DFT results

With HSE06@PBE, we obtain for ordered PbZr0.5Hf0.5O3 in Pmm2, no. 25 (+2% biaxial strain in the (001) plane, other dimensions held) a computed energy gap of 3.2 eV.

With SCAN, we obtain for TiNbBa2O6 in P4/mmm, no. 123 (+2% biaxial strain in the (110) plane) a DOS within ~0.2 eV of EF of 0.213 states/eV per atom.

With PBEsol, we obtain for ZrV in Pm-3m, no. 221 (+1.2% uniaxial strain along [001]) a maximum local spin moment of 1.650 μ_B, an energy difference ΔE with respect to the unstrained lattice of 0.642 meV per atom and a σ (uniaxial, tension positive) of 1.016 GPa.

With LDA (VWN), we obtain for HgSnSeTe in Pmm2, no. 25 a computed energy gap of 0.0 eV.

With HSE06, we obtain for ordered Cd0.5Zn0.5O in P-4m2, no. 115 a computed energy gap of 1.4 eV.

Calculations on ordered W0.5Mo0.5S0.75Te1.25 in Pm, no. 6 (-3.6% biaxial strain in the (001) plane) with rev-vdW-DF2 yield a length of lattice vector a of 5.650 Å, a lattice parameter b of 3.266 Å, a unit-cell edge length c of 13.83 Å, a mass density of 8.416 g/cm³, a mean nearest-neighbor separation of 2.582 Å and a smallest first-neighbour distance of tellurium of 2.690 Å.

With rigid-ion Morse (force field), we obtain for BaSrTi2O6 in P4/mmm (-1.6% uniaxial strain along [110]) an energy difference ΔE with respect to the unstrained lattice of 2.505 meV per atom and a σ (uniaxial, tension positive) of -4.090 GPa.

With PBEsol, we obtain for AlMn3C in Pm-3m, no. 221 (-2.4% uniaxial strain along [110], other dimensions held) a net spin moment of 0.8 Bohr magnetons per atom. In the lab, unstrained AlMn3C (Pm-3m) shows a saturation moment per atom of 0.726 μB (powder, 77 K, Faraday balance).

Calculations on MnTa2O6 in P42/mnm with r2SCAN yield a net spin moment of 0.6 Bohr magnetons per atom.

Calculations on NiPt2Fe in Pmmm, no. 47 with MACE-MPA-0 (machine-learned potential) yield a V/N of 14 Å³/atom.

With PBEsol, we obtain for CuPtTi2 in P4mm, no. 99 a mass density of 10.05 g/cm³, a mean nearest-neighbor separation of 2.610 Å, a length of lattice vector a of 3.165 Å, a unit-cell edge length c of 5.847 Å and an average Pt-site bond length (14 nearest neighbors) of 2.837 Å.

Calculations on CsCl-type PdCu (+2% biaxial strain in the (001) plane) with PBEsol yield a mass density of 10.77 g/cm³, a mean nearest-neighbor separation of 2.574 Å, a smallest first-neighbour distance of palladium of 2.574 Å, a distance from Pd to its farthest first-shell neighbor of 2.574 Å and an εzz (z normal to the (001) plane) of -3.130 %.